Simulation summary

r2SCAN run on TlCdZn2O4 [I-42m, tetragonal] finished: volume = 15 Å³/atom
r2SCAN run on ZnGa2HfN4 [Pmn21, orthorhombic] finished: volume = 12 Å³/atom
r2SCAN+rVV10 run on Nd3S4 [I-42d, tetragonal] finished: volume = 23 Å³/atom; vs experimental value: Nd3S4 (I-43d): volume = 22.13 Å³/atom (diffraction)
r2SCAN+U run on CaMn4O5 [I-4, tetragonal], (312)-oriented surface finished: surface energy γ = 1.1 J m⁻²